Q: What does PET-MAD-S 1.6 (machine-learned potential) give for the (1 1 0) facet of ScAuZnAl [F-43m] (film 11.4 angstroms in thickness)?
A: The γ_surf is 1.07 J/m2.

Task: estimate the PBEsol result for WPt3Ag2 [P4/mmm].
Answer: volume 15.5 Å³/atom

Q: What does r2SCAN+D3(BJ) give for a free-standing 2D crystal of PdSnSe4 [C2/m] (1 layer thick)?
A: The valence band maximum below the vacuum level is 5.90 eV.

Q: What does PBEsol+D3 give for a neutral Cd vacancy (site 1 of 3) in ordered Cd0.75Zn0.25Te [Pm] (32-atom host supercell, chemical potentials taken from the elemental phases) (remark: doubtful: it includes the strain energy of another functional's geometry)?
A: The formation energy E_f is 2.44 eV.

Q: What does PBEsol give for Sr4MgZnSb4 [Cm]?
A: The speed of sound (longitudinal, polycrystalline) is 3.571 km/s, the isotropic aggregate VS is 2.033 km/s and the elastic Debye temperature θD is 211.6 K.

Task: estimate the HSE06 result for Mg6Te5Se [C2/m] (remark: doubtful).
Answer: hole conductivity effective mass (directional harmonic mean) 0.534 m_0

Task: estimate the r2SCAN+D4 result for CuF3 [P6322].
Answer: calculated highest occupied to lowest unoccupied eigenvalue gap 0.000 eV

Q: What does PBEsol+DMFT give for Be substituting for Ni in LaNiO3 [R-3c] (12.5% Be) (remark: doubtful: the result may owe much to the strain of another method's geometry)?
A: The largest long-lived d-shell local moment in the paramagnetic state is 1.508 Bohr magnetons and the maximum short-time (τ = 0) d-shell moment is 1.694 Bohr magnetons.

Q: What does r2SCAN+rVV10 give for Zr3Co2PdAl3 [P-62m]?
A: The enthalpy of formation is -0.61 eV/atom.

Q: What does revTPSS give for the (11-20) surface of Al4P3As [P3m1] (9.7 Å film)?
A: The valence band maximum below the vacuum level is 5.68 eV.

Task: estimate the HSE06 result for LiTiAlGa [Pmm2].
Answer: calculated E_gap 0.00 eV

Q: What does HSE06 give for the (010) surface of MgVO3 [Cmcm] (5.1 Å film)?
A: The valence band maximum below the vacuum level is 6.60 eV.

Task: estimate the r2SCAN result for the (1 0 0) facet of MnAuZn2 [I-4m2] (film 6.0 angstroms in thickness).
Answer: γ_surf 1.24 J/m2

Q: What does r2SCAN give for In substituting for Ga in Ca2Mg3Ga [R-3m] (1 in 4)?
A: The substitution energy is -0.29 eV.

Task: estimate the TM result for Sb substituting for Ge in tetragonal Cu2CdGeSe4 (1 in every 4 substituted) (remark: doubtful: it includes the strain energy of another functional's geometry).
Answer: substitution energy 1.08 eV

Task: estimate the LDA result for Bi substituting for Te (next to 4 Cd) in Cd3Hg2Se2Te3 [Cm] (1 in every 9 substituted) (remark: doubtful: it includes the strain energy of another functional's geometry).
Answer: substitution energy 1.70 eV

Q: What does r2SCAN give for a neutral Hf-on-Sc antisite defect in ScHfMo4 [F-43m] (calculated in a cell of 24 atoms)?
A: The density of states within about 0.4 eV of the Fermi energy is 0.710 states/eV per atom.

Task: estimate the PBEsol result for a neutral Pd vacancy (site 4 of 4) in V2Pd9Bi [P4/mmm] (24-atom host supercell, chemical potentials taken from the elemental phases).
Answer: formation energy E_f 1.33 eV

Task: estimate the LDA result for a thin film exposing the (0001) face of Fe (~8 Å thick, outermost Fe replaced by In).
Answer: magnetic moment 0.36 Bohr magnetons per atom

Task: estimate the vdW-DF result for La substituting for Sc in ScSb3S6 [P21/m] (1 in every 4 substituted) (remark: doubtful: it includes the strain energy of another functional's geometry).
Answer: substitution energy -1.20 eV

Q: What does HSE06 give for La2Pd3NiGa2 [P3m1]?
A: The density of states within about 0.4 eV of the Fermi energy is 0.465 states/eV per atom.

Task: estimate the PET-MAD-S 1.6 (machine-learned potential) result for a neutral Te vacancy (site 1 of 4) in Pb7Se3Te4 [P1] (42-atom host supercell, chemical potentials taken from the elemental phases).
Answer: formation energy E_f 2.34 eV

Q: What does PET-OMat-S (machine-learned potential) give for MnFe3Co [Imm2]?
A: The volume is 11.0 Å³/atom.

Task: estimate the GAM result for the (1 0 0) facet of Fe2Pd8Al [C2/m] (film 13.2 angstroms in thickness).
Answer: calculated E_gap 0.00 eV

Q: What does HSE06 give for a neutral interstitial H atom in ordered Ba0.5Sr1.5Zn [C2/m] (calculated in a cell of 36 atoms)?
A: The density of states within about 0.4 eV of the Fermi energy is 0.930 states/eV per atom.

Task: estimate the TM result for As substituting for Se (site 1 of 5) in HfSSe [P1] (1 in 10).
Answer: calculated largest Eg near the Fermi energy 0.437 eV and calculated highest occupied to lowest unoccupied eigenvalue gap 0.000 eV

Measurements on Sb2Te3 (tetradymite, R-3m) find a band gap of 0.3 eV (298 K).
Task: estimate the HSE06+D3(BJ) result for Sb2Te3 [C2/m].
Answer: calculated E_gap 0.45 eV

Task: estimate the r2SCAN result for K substituting for Cs in CsAgAu2Se2 [C2/m] (1 in every 6 substituted).
Answer: calculated largest Eg near the Fermi energy 1.829 eV and calculated highest occupied to lowest unoccupied eigenvalue gap 1.829 eV

Task: estimate the HISS result for the (1 0 0) facet of GaB2P3 [Imm2] (film 10.1 angstroms in thickness).
Answer: calculated E_gap 1.71 eV

Q: What does HSE06 give for the (1 0 0) facet of Ti2Ni2CuAl5 [P4/mbm] (film 8.7 angstroms in thickness)?
A: The calculated E_gap is 0.00 eV.

Task: estimate the r2SCAN result for Bi substituting for Cd in rock salt CdO (1 in every 16 substituted).
Answer: density of states within about 0.4 eV of the Fermi energy 0.048 states/eV per atom

Measurements on bulk CuSbS2 (Pnma) find a smallest direct gap of 1.45 eV (powder, diffuse reflectance).
Task: estimate the HSE06 result for the (0 0 1) facet of CuSbS2 [C2/c] (film 10.6 angstroms in thickness) (remark: doubtful).
Answer: calculated direct band gap 0.601 eV